DFT results

According to DFT-LDA, MnIrSi (Pnma) has a volume of 13.1 Å³/atom.
According to SCAN, LuYO$_3$ (P2/m) has a volume of 13.0 Å³/atom.
At the PET-OMat-S (machine-learned potential) level, AlBN$_2$ (Cm) shows a volume of 9.1 Å³/atom.
At the PET-OMat-S+D3(BJ) (machine-learned potential) level, SnSSe (P3m1) shows a volume of 24.1 Å³/atom.
According to r²SCAN, MgSc$_2$GeO$_6$ (P2$_1$/c) has a volume of 10.0 Å³/atom.
At the Vashishta (force field) level, orthorhombic tridymite (SiO2) (C2221) shows a volume of 14.4 Å³/atom. Measurements on it find a volume of 15.08 Å³/atom (diffraction).
According to PBE+D3(BJ), TiMoSe$_4$ (Pmma) has a volume of 20.2 Å³/atom.
According to GGA-PBEsol, Sc$_3$In$_2$GaN$_6$ (R3) has a volume of 14.2 Å³/atom.
According to PET-OMAD-S (machine-learned potential), tetragonal diplatinum silicide (remark: doubtful) has a volume of 15.2 Å³/atom. When it is measured, the volume is 15.49 Å³/atom (diffraction).
According to GGA-PBE, ordered In0.5Al0.5GaO3 (Cm, #8) has a volume of 11.5 Å³/atom.
According to MACE-MPA-0 (machine-learned potential), ordered Zn$_{0.5}$Hg$_{0.5}$Te (Cm) has a volume of 33.1 Å³/atom.
According to PET-OMat-S (machine-learned potential), MnP-type platinum monogermanide (Pnma) has a volume of 16.8 Å³/atom. When it is measured, the volume is 16.08 Å³/atom (diffraction).